DFT results

Ag1 Mg1 Na1 S4 Sn1 (I-4), uniaxially strained by +1.6% along [001]
functional: GGA-PBEsol
remark: without LO-TO splitting
maximum zone-center phonon frequency (no LO-TO splitting): 343 cm⁻¹

Br3 Sb1 Sr3 (Pm-3m)
functional: GGA-PBEsol
remark: without LO-TO splitting
maximum zone-center phonon frequency (no LO-TO splitting): 163 cm⁻¹

Al2 Ga1 In1 Sb4 (P-4m2), at 3 GPa
functional: PET-OMAD-S+D3(BJ) (machine-learned potential)
remark: without LO-TO splitting
maximum zone-center phonon frequency (no LO-TO splitting): 352 cm⁻¹

Mg4 S2 Se3 Zn1 (Imm2), (001) in-plane biaxial strain of +1.5%, no out-of-plane cell relaxation
functional: GGA-PBEsol
remark: without LO-TO splitting
maximum zone-center phonon frequency (no LO-TO splitting): 350 cm⁻¹

Mg2CuGaSe4 (I-42m), +2.4% uniaxial strain along [110], other dimensions held
functional: r²SCAN
remark: without LO-TO splitting
maximum zone-center phonon frequency (no LO-TO splitting): 293 cm⁻¹

Ba2 O1 P2 Sr2 (I4/mmm), (001) in-plane biaxial strain of +2%, no out-of-plane cell relaxation
functional: SevenNet-0+D3(BJ) (machine-learned potential)
remark: without LO-TO splitting
maximum zone-center phonon frequency (no LO-TO splitting): 271 cm⁻¹

GeInSbSe (P3m1), on the lattice of GeGaSbSe
functional: SevenNet-0+D3(BJ) (machine-learned potential)
remark: without LO-TO splitting
maximum zone-center phonon frequency (no LO-TO splitting): 271 cm⁻¹

TiFeCoIn (F-43m)
functional: vdW-DF2
remark: without LO-TO splitting
maximum zone-center phonon frequency (no LO-TO splitting): 219 cm⁻¹

Sn1 Te3 (P4/mmm)
functional: HSE
remark: without LO-TO splitting
maximum zone-center phonon frequency (no LO-TO splitting): 142 cm⁻¹

1T-HfS2 (P-3m1), -1.5% uniaxial strain along [11-20]
functional: r2SCAN+D3(BJ)
remark: without LO-TO splitting
maximum zone-center phonon frequency (no LO-TO splitting): 342 cm⁻¹
experiment: unstrained HfS2 (1T, P-3m1): highest zone-centre phonon = 340.2 cm⁻¹ (300 K, Raman scattering)

ordered SrMg0.5Zn0.5 (R3m)
functional: PET-OMat-S (machine-learned potential)
remark: without LO-TO splitting
maximum zone-center phonon frequency (no LO-TO splitting): 240 cm⁻¹

Cu2 Ni1 W1 (P4/mmm), in the WRu2Ni lattice
functional: GGA-PBEsol
remark: without LO-TO splitting
maximum zone-center phonon frequency (no LO-TO splitting): 200 cm⁻¹